Simulation summary

crystal & space group & functional & average volume per atom [Å³ per atom] & lab value \\
\hline
PdPt2CdGa2 & Cmmm & r2SCAN & 18.1 & - \\
barium hydrosulfide & No. 2 & r2SCAN+rVV10 & 22.8 & - \\
PrPd4Ag5 & P4/mmm & r2SCAN & 17.5 & - \\
Hg$_2$Sb$_2$HBr & No. 160 & r2SCAN+rVV10 & 32.2 & - \\
LiMg$_2$TcN$_4$ & No. 7 & r2SCAN & 12.4 & - \\
Ca5La4Pd6 & R3 & r2SCAN & 27.1 & - \\
tetratitanium heptoxide & No. 12 & r2SCAN+U & 11.2 & Ti4O7 (P-1): volume 10.56 Å³/atom (diffraction) \\
TiSnO$_4$ & No. 7 & r2SCAN & 11.3 & - \\